HSE run on anticotunnite lithium oxide(0 0 1), 14.6 Å thick finished: ionization energy = 4.76 eV
GGA-PBEsol run on platinum aluminum silicide PtAl4Si [R-3m], (10-10) surface plane, 4.9 Å thick finished: surface energy = 1.33 J/m2
r²SCAN run on Ti2Ga3 intermetallic [P4/m] finished: volume = 15.5 Å³/atom; vs measured: volume 15.84 Å³/atom (diffraction)
r²SCAN run on potassium copper vanadium sulfide K2CuVS4 [Fddd], (1 0 0) surface plane, 6.7 Å thick finished: largest spin moment on one atom = 1.954 μB
GGA-PBEsol run on Pb4Sn4Se5STe2 [Fmm2] finished: volume = 28.2 Å³/atom
r2SCAN+rVV10 run on MgLaNiAl intermetallic [Cmc21], (1 1 0) surface plane, 11.9 Å thick finished: work function = 4.14 eV
HSE run on zinc-blende tin carbide (remark: doubtful: it includes the strain energy of another functional's geometry) finished: energy of mixing from Sn and C in the Fd-3m structure = 774.5 meV/atom
r²SCAN run on Mg3VRh4 [P4/mmm] finished: lattice constant a = 3.053 Å, lattice constant c = 12.37 Å
HSE12s run on hafnium aluminum nitride Hf3AlN [Cmcm] finished: density of states within about 0.4 eV of the Fermi level = 0.394 states/eV per atom
r2SCAN+D3(BJ)-ATM run on francium zinc selenide Fr2ZnSe2 [Ibam] finished: computed widest gap near the Fermi level = 2.322 eV, computed gap between filled and empty levels = 2.322 eV
GGA-PBEsol run on lanthanum ruthenium iridium phosphide LaRuIrP2 [P4/nmm] (remark: without LO-TO splitting) finished: top optical phonon = 387 cm-1
HSE run on Ru4Rh5 intermetallic [I4/mmm], neutral O in an interstitial position, 27-atom host supercell, Rh-rich regime (remark: doubtful: it includes the strain energy of another functional's geometry) finished: defect formation energy = 1.40 eV